Computed values

RuFe [Pm-3m], under biaxial strain of +2% in the (001) plane
functional: PBEsol
mass per unit volume: 10.41 g/cm^3
average nearest-neighbor distance ⟨dNN⟩: 2.535 Å
shortest Ru–neighbor distance in the first coordination shell: 2.535 Å
longest Ru–neighbour distance in the first coordination sphere: 2.535 Å
out-of-plane strain normal to (001): -3.498 %

SnZn4SeTe4 [R3m]
functional: rev-vdW-DF2
mass per unit volume: 6.649 g/cm^3
average nearest-neighbor distance ⟨dNN⟩: 2.848 Å
cell parameter a: 4.087 Å
c-axis length: 50.21 Å
average distance from the Zn site to its 6 nearest neighbors: 2.864 Å

body-centered tetragonal indium, under 4 GPa
functional: PBE
mass per unit volume: 7.591 g/cm^3
average nearest-neighbor distance ⟨dNN⟩: 3.263 Å
relative change in volume ΔV/V0: -8.513 %
experiment: In (face-centred tetragonal, I4/mmm) at ambient pressure: density 7.3 g/cm³ (293.2 K)

Zr2HfSiO8 [Amm2]
functional: PBE
mass per unit volume: 6.407 g/cm^3
average nearest-neighbor distance ⟨dNN⟩: 1.922 Å
cell parameter a: 3.665 Å
b lattice parameter: 6.653 Å
c-axis length: 10.99 Å
average distance from the Si site to its 4 nearest neighbors: 1.826 Å

Nb2SSe3 [P-3m1]
functional: PBE+D3(BJ)
mass per unit volume: 6.121 g/cm^3
average nearest-neighbor distance ⟨dNN⟩: 2.549 Å
cell parameter a: 3.398 Å
c-axis length: 24.68 Å
average distance from the Nb site to its 6 nearest neighbors: 2.562 Å

LaPdIn [P-62m]
functional: PBE
mass per unit volume: 8.121 g/cm^3
average nearest-neighbor distance ⟨dNN⟩: 2.982 Å
cell parameter a: 7.751 Å
c-axis length: 4.246 Å
average distance from the Pd site to its 9 nearest neighbors: 3.055 Å
experiment: a = 7.738, c = 4.144 Å (hexagonal ZrNiAl-type, 300 K, powder XRD)

VScMg2 [Pmmm], ferromagnetic (010) sheets with alternating magnetization
functional: PBE
mass per unit volume: 2.907 g/cm^3
average nearest-neighbor distance ⟨dNN⟩: 2.925 Å

Mn2PI [R-3m]
functional: PBE
mass per unit volume: 5.493 g/cm^3
average nearest-neighbor distance ⟨dNN⟩: 2.597 Å
cell parameter a: 3.837 Å
c-axis length: 19.04 Å
average distance from the I site to its 6 nearest neighbors: 3.113 Å

Li2SrTaNbS7 [Cmmm]
functional: PBEsol
mass per unit volume: 4.229 g/cm^3
average nearest-neighbor distance ⟨dNN⟩: 2.467 Å
cell parameter a: 6.857 Å
b lattice parameter: 20.05 Å
c-axis length: 6.852 Å
average distance from the S site to its first coordination shell: 2.424 Å

ZnPbSe2 [P-6m2]
functional: rev-vdW-DF2
mass per unit volume: 5.781 g/cm^3
average nearest-neighbor distance ⟨dNN⟩: 2.591 Å
cell parameter a: 4.048 Å
c-axis length: 17.43 Å
average distance from the Se site to its 3 nearest neighbors: 2.596 Å

Co4GeSi3 [P21]
functional: r2SCAN
mass per unit volume: 6.952 g/cm^3
average nearest-neighbor distance ⟨dNN⟩: 2.274 Å
cell parameter a: 5.276 Å
b lattice parameter: 5.997 Å
c-axis length: 5.928 Å
angle between the a and c axes of the conventional cell: 90.01 °

fcc titanium, under biaxial strain of -3% in the (110) plane
functional: PBE
mass per unit volume: 4.729 g/cm^3
average nearest-neighbor distance ⟨dNN⟩: 2.818 Å
shortest Ti–neighbor distance in the first coordination shell: 2.818 Å
longest Ti–neighbour distance in the first coordination sphere: 2.993 Å
out-of-plane strain normal to (110): 3.019 %
experiment: unstrained Ti (P63/mmc): density 4.5 g/cm³ (wire)

Ti2N2O [Cmc21]
functional: PBE
mass per unit volume: 2.780 g/cm^3
average nearest-neighbor distance ⟨dNN⟩: 1.859 Å
cell parameter a: 10.09 Å
b lattice parameter: 6.052 Å
c-axis length: 5.466 Å
average distance from the Ti site to its 4 nearest neighbors: 1.895 Å

AlGaIn2Se6 [P-6m2]
functional: PBEsol
mass per unit volume: 5.469 g/cm^3
average nearest-neighbor distance ⟨dNN⟩: 2.565 Å
cell parameter a: 4.171 Å
c-axis length: 16.13 Å
average distance from the Se site to its first coordination shell: 2.602 Å

B20 CoGe [P213]
functional: PBEsol
mass per unit volume: 9.166 g/cm^3
average nearest-neighbor distance ⟨dNN⟩: 2.361 Å
cell parameter a: 4.568 Å
average distance from the Co site to its 13 nearest neighbors: 2.613 Å
experiment: a = 4.637 Å (FeSi type (B20)); CoGe (Ni3Sn4 type, C2/m): density 8.24 g/cm³ (pycnometric)

fcc iron
functional: PBE
remark: not the ground state; doubtful
mass per unit volume: 8.812 g/cm^3
experiment: density 7.65 g/cm³ (γ, fcc, high-temperature phase)

In4PAs2Sb [Pmm2]
functional: PBEsol
mass per unit volume: 5.457 g/cm^3
average nearest-neighbor distance ⟨dNN⟩: 2.617 Å
cell parameter a: 4.341 Å
b lattice parameter: 8.717 Å
c-axis length: 6.127 Å
average distance from the In site to its 4 nearest neighbors: 2.663 Å

ThCr2Si2-type ScCo2Si2
functional: PBE
mass per unit volume: 5.323 g/cm^3
average nearest-neighbor distance ⟨dNN⟩: 2.377 Å
cell parameter a: 3.770 Å
c-axis length: 9.612 Å
average distance from the Sc site to its 16 nearest neighbors: 2.987 Å

Hf2SrBaO6 [P4/mmm]
functional: LDA
mass per unit volume: 8.228 g/cm^3
average nearest-neighbor distance ⟨dNN⟩: 2.206 Å
cell parameter a: 4.090 Å
c-axis length: 8.179 Å
average distance from the Hf site to its 6 nearest neighbors: 2.045 Å

gallium(II) sulfide [P63/mmc], optimized from the NiAs prototype
functional: PBE+D3(BJ)
mass per unit volume: 4.744 g/cm^3
average nearest-neighbor distance ⟨dNN⟩: 2.618 Å
cell parameter a: 3.571 Å
c-axis length: 6.452 Å
min. NN distance for Ga: 2.618 Å
experiment: GaS (hexagonal (lamellar), P63/mmc): density 3.86 g/cm³

SnBi2ZnO6 [R3]
functional: PBEsol
mass per unit volume: 8.662 g/cm^3
average nearest-neighbor distance ⟨dNN⟩: 2.093 Å
cell parameter a: 5.712 Å
c-axis length: 14.21 Å
average distance from the Zn site to its 6 nearest neighbors: 2.142 Å

VMnP2Br2 [Pm]
functional: PBEsol
mass per unit volume: 5.141 g/cm^3
average nearest-neighbor distance ⟨dNN⟩: 2.321 Å
cell parameter a: 5.538 Å
b lattice parameter: 3.229 Å
c-axis length: 5.918 Å
angle between the a and c axes of the conventional cell: 90.12 °

Na2KAlF6 [Fm-3m]
functional: PBEsol
mass per unit volume: 2.486 g/cm^3
average nearest-neighbor distance ⟨dNN⟩: 2.113 Å
cell parameter a: 8.453 Å
average distance from the Al site to its 6 nearest neighbors: 1.816 Å

scandium oxychloride [P4/nmm]
functional: PBE
mass per unit volume: 2.943 g/cm^3
average nearest-neighbor distance ⟨dNN⟩: 2.365 Å
cell parameter a: 3.569 Å
average distance from the Sc site to its 4 nearest neighbors: 2.078 Å